DFT results

Compound  Symmetry  Case  Theory  Remark  Result  experiment
SnSi2O6  C2  (100) in-plane biaxial strain of -2.4%  DFT-PBEsol  -  computed band gap E_g 3.30 eV  -
ordered Mg0.5Cd0.5S  P3m1  constrained to the MgCdSe2 lattice  PBE0@PBE  -  computed minimum vertical band gap 3.080 eV  -
anatase-type tin dioxide  -  uniaxial strain ε = -3% along [110]  GW (G0W0@PBE)  -  computed band gap E_g 3.15 eV  unstrained SnO2 (P42/mnm): band gap = 3.6 eV (300 K, optical)
ordered Ge0.9Si0.1  R3m  (10-10) in-plane biaxial strain of +3%  GFN1-xTB (tight binding)  -  cell volume per atom 25.0 Å³/atom  -
HfNi2Si2  I4/mmm  -  PBE+SOC  -  electronic density of states near the Fermi level (within about 0.2 eV) 0.537 states/eV per atom  -
ordered In0.875Al0.125As  Pmm2  (001) in-plane biaxial strain of +3%  DFT-PBEsol  -  computed band gap E_g 0.00 eV  -
InGa3P4  P3m1  -  GFN1-xTB (tight binding)  -  cell volume per atom 23.2 Å³/atom  -
germanium nitride  I-43d  (111) in-plane biaxial strain of -1.5%  PET-OMAD-S (machine-learned potential)  -  energy difference ΔE with respect to the unstrained lattice 6.763 meV atom⁻¹; average in-plane normal stress (+ tensile, − compressive) -6.506 GPa  -
La2Sb  I4/mmm  -  DFT-PBEsol  -  ΔH_f -0.93 eV atom⁻¹  formation enthalpy = -293.8 kJ/mol (300 K, direct-reaction isoperibol calorimetry)
GaB2N2P  P3m1  -  DFT-PBEsol  -  conduction-band effective mass 0.40 m0  -
Hf2Pd  I4/mmm  -  DFT-PBE  -  ΔH_f -0.52 eV atom⁻¹  -
indium antimonide-I  -  -  DFT (LDA)  -  cell volume per atom 33.7 Å³/atom  volume = 34.12 Å³/atom (diffraction)
Sn2NbSe3Te3  P3m1  -  r2SCAN+rVV10  -  electronic density of states near the Fermi level (within about 0.2 eV) 0.550 states/eV per atom  -
hexagonal close-packed molybdenum  -  -  MACE-MPA-0 (machine-learned potential)  -  cell volume per atom 16.2 Å³/atom  Mo (Im-3m): volume = 15.58 Å³/atom (diffraction)
ReMoO6  P4mm  uniaxial strain ε = +3% along [100]  DFT-r2SCAN  -  electronic density of states near the Fermi level (within about 0.2 eV) 0.167 states/eV per atom  -
wurtzite indium arsenide  -  -  PBEsol+D3(BJ)  -  cell volume per atom 27.3 Å³/atom  InAs (F-43m): volume = 27.79 Å³/atom (diffraction)
ordered Mg0.5Cd0.5Te  R3m  (0001) in-plane biaxial strain of +0.75%  DFT-PBEsol  -  computed minimum vertical band gap 1.240 eV  -
Mg4Ni6SbO12  P1  -  DFT-r2SCAN  -  magnetic moment 0.00 μ_B/atom  -
PbCd4SeTe4  R3m  -  DFT (LDA)  -  conduction-band effective mass 0.17 m0  -
ZrTaTi2Si4  Pmmm  at 8 GPa  DFT-r2SCAN  -  computed band gap E_g 0.00 eV  -
ordered Ga0.5Al0.5As  P3m1  -  DFT (LDA)  -  lowest optical-branch frequency at the BZ center (negative for an imaginary mode) 60.88 cm^-1  -
ZrTi2VC4  Pmmm  (001)-plane biaxial strain: -3.6%, cell clamped out of plane  PBE+SOC  -  computed band gap E_g 0.00 eV  -
Ti2Co3Al3  P-4m2  -  DFT-r2SCAN  -  electronic density of states near the Fermi level (within about 0.2 eV) 0.902 states/eV per atom  -
ordered Sn0.5Ge0.5  I-4m2  -  GFN1-xTB (tight binding)  without LO-TO splitting  top zone-centre optical mode 225 cm^-1  -
PbC  R-3m  -  PET-OMAD-S (machine-learned potential)  -  cell volume per atom 20.7 Å³/atom  -
GeSi5C6  P3m1  external pressure of 2 GPa  DFT-PBE  doubtful: the differences between the cells may be largely numerical noise or rounding  conduction-band effective mass 0.44 m0  -
cadmium iodide  -  freestanding sheet, in-plane ε_xx = ε_yy = -1%  GLLB-SC  doubtful  m_h* (harmonic average over directions) 0.845 m0  -
ordered CdS0.5Se0.5  P-4m2  -  HSE03  -  computed minimum vertical band gap 1.605 eV  -
HfPtS4  P2/m  (100) in-plane biaxial strain of +1.5%  CHGNet 0.3.0+D3(BJ) (machine-learned potential)  doubtful: it relaxed to a cell whose proportions differ from the given one's by over 8%  cell volume per atom 19.3 Å³/atom  -
PbSiPAs  R3m  external pressure of 4 GPa  DFT (LDA)  doubtful  electronic density of states near the Fermi level (within about 0.2 eV) 0.270 states/eV per atom  -
Si2GeO6  C222  -2% biaxial strain in the (001) plane  GLLB-SC  doubtful  m_h* (harmonic average over directions) 2.573 m0  -
Ca3AsCl3  Pm-3m  -  DFT-PBEsol  -  m_h* (harmonic average over directions) 0.378 m0  -